With r²SCAN, we obtain for Ag3AuIn8 (I4122) a volumetric mass density of 8.883 g/cm3, an average distance from each atom to its closest neighbor of 2.917 Å, a cell length a of 9.635 Å and a length of lattice vector c of 11.59 Å. With TM, we obtain for monoclinic NaGaBi (C2/m, no. 12) (remark: doubtful: it includes the strain energy of another functional's geometry) a formation energy from the elements of -0.13 eV atom⁻¹. Calculations on SrCu2GeS4 (P3221) with r²SCAN yield a mean atomic volume of 20.7 Å³/atom. As measured, SrCu2GeS4 (P32) has a volume of 20.81 Å³/atom (diffraction). Calculations on Ti6CoAg (I4/mmm) with r²SCAN yield a density of states within about 0.2 eV of the Fermi energy of 1.025 states/eV per atom.